Calculated properties

## KGe3P3 (space group Pmc21)
HSE03 results
computed VBM–CBM gap: 1.41 eV

## H3Cu2O3I (space group R-3m)
DFT (PBEsol) results
net magnetic moment μ: 0.10 Bohr magnetons per atom

## InGa3Se3S (space group P3m1), +2% (0001) biaxial strain, out-of-plane dimension fixed
r2SCAN+rVV10 results
hole conductivity effective mass (directional harmonic mean): 0.324 m_0
strain-induced change in total energy: 7.369 meV atom⁻¹
average in-plane stress (tensile positive): 2.267 GPa

## Ag3In (space group P-3m1), -1.2% biaxial strain in the (0001) plane
DFT (r2SCAN) results
average volume per atom: 18.6 Å^3/atom
experiment: unstrained Ag3In (Pm-3m): volume = 17.79 Å³/atom (diffraction)

## LaAg (space group Pm-3m)
CHGNet 0.3.0 (machine-learned potential) results
average volume per atom: 28.3 Å^3/atom
experiment: volume = 26.58 Å³/atom (diffraction)

## TiSnSe (space group P3m1)
MACE-MPA-0 (machine-learned potential) results
lowest optical phonon frequency at Γ (imaginary shown as negative): 43.41 cm⁻¹

## ZrSiC2 (space group P63mc)
DFT (PBE) results
mass density: 4.413 g cm⁻³
average nearest-neighbor distance: 1.963 Å
cell parameter a: 3.377 Å
unit-cell edge length c: 10.92 Å
avg. NN distance at the Zr site (4 neighbors): 2.150 Å

## SnS2, 2D sheet
DFT (PBEsol) results
E_vac − E_VBM: 6.81 eV

## antiperovskite Sc3SnC, same cell size and shape as Sc3AlC
DFT (r2SCAN) results
νH: 0.184
longitudinal acoustic velocity (polycrystalline average): 6.968 km s⁻¹
polycrystalline transverse sound velocity: 4.334 km s⁻¹
elastic-constant Debye temperature TD: 539.3 K

## Li2SiO3 (space group Cmc21), -2.4% (100) biaxial strain, out-of-plane dimension fixed
PET-OMat-S (machine-learned potential) results
strain-induced change in total energy: 6.820 meV atom⁻¹
average in-plane stress (tensile positive): -4.746 GPa

## PdNi3GeSi (space group Pmma)
PET-OMat-S (machine-learned potential) results
ΔHf: -0.38 eV atom⁻¹

## paratellurite (TeO2)
WC results
computed VBM–CBM gap: 2.81 eV
experiment: optical gap = 3.75 eV (α)